Calculated properties

In3GaAl2N6 (Cm) by PBEsol+D3(BJ) (remark: doubtful: it includes the strain energy of another functional's geometry) → E_form -0.77 eV atom⁻¹
FeWTa2 (P4/mmm, #123), spins alternating (001) planes by BLYP+SOC → net spin moment 0.00 μ_B/atom
AlCo4Mn2Ge (R-3m, #166) by PBEsol → C13 114.1 GPa, C33 436.3 GPa, C44 94.08 GPa, largest atomic spin magnetic moment 2.777 Bohr magnetons, Poisson's ratio νH in the Hill approximation 0.287, longitudinal sound speed in the polycrystalline material 6.669 km/s
MgSnN2 (magnesium tin nitride) (R-3m, #166) by PBEsol → C13 55.85 GPa, C33 340.4 GPa, C44 100.9 GPa, Poisson's ratio νH in the Hill approximation 0.206, longitudinal sound speed in the polycrystalline material 7.248 km/s, aggregate shear-wave velocity VS 4.412 km/s
Sn8S4SeTe3 (C2/m, #12), -1% uniaxial strain along [001] by GAM → volume per atom 31.3 Å³/atom
Heusler SnCuNi2 by MS1 → volume per atom 12.8 Å³/atom [measured: volume = 13.05 Å³/atom (diffraction)]
Zr6SiP2 (P-62m, #189) by HSE06 → volume per atom 18.8 Å³/atom
SnSc2MgO6 (P-6m2, #187) by M06-HF → theoretical lowest direct bandgap 8.888 eV
GaRbBr6 (P1, #1) by r2SCAN → volume per atom 39.1 Å³/atom
PbSn2Mg2Te5 (I4mm), +2% uniaxial strain along [110] by r2SCAN → volume per atom 31.3 Å³/atom
h-ditungsten trinitride, at 4.5 GPa by r²SCAN+D3(BJ) → density of states N(E) averaged over approximately EF ± 0.2 eV 0.346 states/eV per atom
Ni3PdPtFe5 (Amm2, #38) by PBEsol → a-axis length 3.650 Å, lattice parameter b 3.607 Å, c 17.94 Å, density 10.64 g/cm^3, average nearest-neighbor distance ⟨dNN⟩ 2.521 Å
Sr4Li4As3P (Pm, #6), at 1 GPa by mBJ → electron effective mass m* 0.51 m_0
W2AlC (P63/mmc), +3.38% shear strain between [11-20] and [0001] by HSE06 → theoretical band gap 0.00 eV
cadmium chromium selenide spinel by PBEsol → density 5.795 g/cm^3, average nearest-neighbor distance ⟨dNN⟩ 2.529 Å, a-axis length 10.69 Å, ⟨dNN⟩ (Se site, 4-fold coordination) 2.538 Å [measured: density = 5.702 g/cm³ (spinel, X-ray density), a = 10.745 Å (spinel)]
C10H8Br2Cl2N2Pd (P-1, #2) by r²SCAN+rVV10 (remark: doubtful) → electron effective mass m* 8.31 m_0